First-principles data

We ran HISS on CuScSSe (100) in No. 12 (d_slab = 12.4 Å) and found that its E_vac − E_CBM is 3.42 eV.
We ran PBEsol on a film with its surfaces parallel to the (110) planes of BiTaTi2 (ca. 12 Å thick, outermost bismuth exchanged for antimony) and found that its theoretical band gap is 0.00 eV.
We ran HSE06 on Sb_P⁰ (site 1 of 5) in ordered InP0.625Sb0.375 in No. 8 (supercell of 32 atoms) and found that its theoretical energy separation between the highest filled and lowest empty states is 0.051 eV.
When ordered Mo0.25W0.75Pt in No. 42 is calculated with AM05 (remark: doubtful: it includes the strain energy of another functional's geometry), the MoPt–WPt mixing energy (Pmma endmembers as reference) is -2.702 meV per atom.
When a film with its surfaces parallel to the (001) planes of AlPd8 (ca. 8 Å thick, outermost aluminum exchanged for indium) is calculated with r²SCAN, the density of states within about 0.2 eV of the Fermi energy is 1.131 states/eV per atom.
When FeV3Hf2 in No. 194 is calculated with PET-OMat-S (machine-learned potential), the incompressibility is 150 GPa.
We ran PBEsol on Al3Au2NiZrSc2 (010) in No. 38 (d_slab = 18.7 Å) and found that its theoretical band gap is 0.00 eV.
We ran revM11 on Ga4BAs3Sb2 in No. 8 and found that its theoretical largest energy gap near the Fermi level is 4.908 eV and its theoretical energy separation between the highest filled and lowest empty states is 4.908 eV.
When the (001) surface of LiPoO2Br in P21/m (21.5 Å film) is calculated with PBEsol, the theoretical Eg^dir is 1.825 eV.
When a nanosheet of Si2Te3 is calculated with r²SCAN, the a-axis length is 6.799 Å and the thickness excluding van der Waals radii is 3.636 Å.
We ran r2SCAN+D3(BJ)-ATM on P substituting for Se (site 5 of 6) in Cd2Zn2Se3Te in Pm (1 in 12) (remark: doubtful: the moment doesn't fit the electron count, so bands are partly filled on this k-mesh) and found that its total magnetization of the cell is 0.556 μ_B and its largest single-site spin moment (m_max) is 0.155 μ_B.
We ran rVV10 on Ta substituting for W in Ti2WMoTe8 in P-6m2 (1 in 4) and found that its density of states within about 0.4 eV of the Fermi energy is 0.512 states/eV per atom.
When AlPtCoMn (110) in No. 216 (d_slab = 6.3 Å) is calculated with r²SCAN, the vacuum work function is 4.70 eV.
We ran LDA on AlInAuCuTe4 in No. 82 and found that its atomic volume is 28.8 Å^3/atom.
We ran vdW-DF2 on Ga3PdRh2Sc3 (10-10) in No. 189 (d_slab = 18.6 Å) and found that its vacuum work function is 4.18 eV.
We ran BEEF-vdW on V_Pt⁰ (site 2 of 4) in Pt9TiSc2 in No. 123 (supercell of 24 atoms) and found that its density of states within about 0.4 eV of the Fermi energy is 0.511 states/eV per atom.
We ran LDA on a nanosheet of WSSe in No. 62 (1 layer thick) and found that its E_vac − E_CBM is 3.93 eV.
When Bi substituting for Ga in wolframite-type GaTaO4 in P2/c (1 in 4) is calculated with MACE-MPA-0 (machine-learned potential), the substitutional energy is 2.26 eV.
We ran HSE06 on roterbärite (BiPdCuSe3) and found that its atomic volume is 23.6 Å^3/atom. Experiment gives it a volume of 22.66 Å³/atom (diffraction).
We ran r²SCAN on Al3NiCoRh (11-20) in No. 156 (d_slab = 6.1 Å) and found that its density of states within about 0.2 eV of the Fermi energy is 0.461 states/eV per atom, its spin polarization around the Fermi energy is -11.70 % and its largest single-site spin moment (m_max) is 1.362 μ_B.
We ran PBEsol+DMFT on RhIr2Cr in No. 119 and found that its largest screened d-shell local moment in the paramagnetic phase is 1.153 μ_B and its instantaneous d-shell moment (maximum over sites) is 2.338 μ_B.
We ran r²SCAN on SnZn2SeS3 in No. 8 and found that its theoretical band gap is 1.36 eV.
We ran r²SCAN on Al4Cu2Co (11-20) in No. 166 (d_slab = 4.1 Å) and found that its vacuum work function is 4.41 eV.
We ran LDA on FeMnAs (110) in No. 216 (d_slab = 9.6 Å) (remark: doubtful) and found that its density of states within about 0.2 eV of the Fermi energy is 0.941 states/eV per atom, its spin polarization around the Fermi energy is 43.41 % and its largest single-site spin moment (m_max) is 2.692 μ_B.
We ran vdW-DF-cx on the (100) surface of YZrAs in P4/nmm (10.2 Å film) and found that its density of states within about 0.2 eV of the Fermi energy is 1.077 states/eV per atom.
We ran HSE06 on S_Te (site 1 of 3) in a sheet of Ta2Te3 (sublattice concentration 1/18) and found that its substitutional energy is -0.94 eV.
When Mg_Sn in Sn2Zn3CuPt in No. 194 (sublattice concentration 1/12) is calculated with r²SCAN, the a-axis length is 4.281 Å, the c-axis lattice parameter is 15.40 Å, the average nearest-neighbor distance at the 7-coordinate dopant site is 2.783 Å and the relative change in volume per atom is -0.725 %.
We ran BEEF-vdW on Cu2RhMg3 (10-10) in No. 164 (d_slab = 3.8 Å) and found that its vacuum work function is 3.66 eV.
When Rb2VF2Br4 in I4/mmm is calculated with PBEsol+SOC, the net magnetization is 0.11 μ_B/atom.
When Cr_Pd (site 1 of 2) in NiPd3Se4 in No. 84 (sublattice concentration 1/12) is calculated with r²SCAN, the total magnetization of the cell is 4.001 μ_B and the largest single-site spin moment (m_max) is 3.609 μ_B.
We ran PET-OMAD-S (machine-learned potential) on the (110) surface of AgSn4Se5 in I4/m (6.5 Å film) and found that its E_surf is 0.35 J/m².
When Mn_Ru (site 6 of 6) in Co3IrRu3 in No. 156 (5.56% Mn substitution) is calculated with PBEsol (remark: doubtful), the total magnetization of the cell is 25.65 μ_B.